Computed values

Within DFT-r2SCAN, AgBiSbAs5P8 in Pnma (temperature: 300) is found to have a four-phonon (4ph) share of scattering among the phonons responsible for heat transport at room temperature from the Peierls–Boltzmann equation in r2SCAN of 18 % and a Λ at κ_cum/κL = 0.5 (r2SCAN phonon BTE, 300 K) of 3.7 nm. Within DFT-PBE, Mg2NaAs2H in P3m1, #156 is found to have a density of 2.90 g/cm3, an energy above the convex hull of competing phases of 55 meV per atom and a cohesive energy per atom of 2.49 eV atom⁻¹. MgNa2SiS4 in C2, #5 was studied in DFT-r2SCAN, where its maximum thickness-mode coupling k_t² for longitudinal bulk acoustic waves equals 10.8 %, its e33,max equals 0.69 C m⁻², its maximum effective transverse piezoelectric coefficient e31,f equals 2.03 C m⁻², its largest ratio of the squared effective piezoelectric coefficient e31,f to the absolute permittivity equals 27.8 GPa and its maximum thickness-shear mode (TSM) coupling k² equals 60.1 %. chalcostibite CuSbS2 in Pnma was studied in r2SCAN+rVV10, where its cell volume per atom equals 20.5 Å³/atom. Measurements on it find a volume of 20.70 Å³/atom (diffraction). LuOI in P4/nmm was studied in DFT-r2SCAN, where its ΔEf equals -2.91 eV atom⁻¹. Within DD-r2SCANH with spin-orbit coupling, TlZnMoO5H in C2/m, #12 is found to have a difference between the lowest direct and fundamental band gaps (E_dir − Eg) in DD-r2SCANH of 0.33 eV. Within DFT-HSE06, Zn2CaSb2 in P-3m1, #164 is found to have a computed energy band gap of 0.51 eV. In the lab, it shows a band gap of 0.26 eV (polycrystal, thermal gap from the Seebeck maximum). Sn2HgSrO6 in R32, #155 was studied in DFT-r2SCAN, where its density equals 7.97 g/cm3 and its cohesive energy per atom equals 4.41 eV atom⁻¹.